DFT results

With GGA-PBEsol, we obtain for Al2Mg4Y3 (space group C2/m) (lattice fixed to that of Y3In4Al2) an electronic DOS in a window of about ±0.2 eV centered on the Fermi energy of 0.733 states/eV per atom. Calculations on Co2Rh2Ru3 (space group C2/m) with GGA-PBEsol yield a formation enthalpy of 0.1 eV/atom. Calculations on vanadium monotelluride (VTe) (space group Cmcm) with PBE0-1/3 yield a largest atomic spin magnetic moment of 2.498 μB. With r²SCAN, we obtain for Ga2In2P3As (space group I-4m2) a formation enthalpy of -0.4 eV/atom. With r²SCAN, we obtain for HgRbCO3F (space group P-6m2) (lattice fixed to that of RbCdCO3F) an electron effective mass m* of 0.30 m₀. Calculations on NiYb2BaO5 (space group Immm) (under uniaxial strain of -0.75% in the [001] direction) with HLE17 (remark: 4f levels left out) yield a computed bandgap energy of 1.2 eV. Calculations on V10SrO15 (space group Cmce) (under uniaxial strain of +2% in the [010] direction) with HSE (remark: doubtful) yield a largest atomic spin magnetic moment of 1.842 μB. Calculations on Cd2SeTe (space group Cm) (lattice fixed to that of Sn2SeTe) with LDA yield a computed bandgap energy of 0.6 eV. With r²SCAN, we obtain for InSn2AgTe4 (space group P2/m) ((100) biaxial strain, ε = -1.5%) a cell length a of 7.616 Å, a unit-cell edge length b of 4.328 Å, a cell parameter along the c axis of 7.471 Å, a ρ of 6.918 g/cm3, a mean nearest-neighbour distance of 3.040 Å and a shortest center-to-vertex distance in the In coordination polyhedron of 3.046 Å. Calculations on manganese metagermanate ilmenite with SevenNet-0 (machine-learned potential) yield a volume per atom of 11 Å3/atom. Measurements on MnGeO3 (Pbca) find a volume of 12.20 Å³/atom (diffraction). Calculations on La2CaO4 (space group Cmcm) with r²SCAN (remark: doubtful) yield a hole effective mass (harmonic mean over directions) of 4.168 m₀. With HSE, we obtain for BaCa2NP (space group P4/mmm) a computed lowest direct bandgap of 0.496 eV.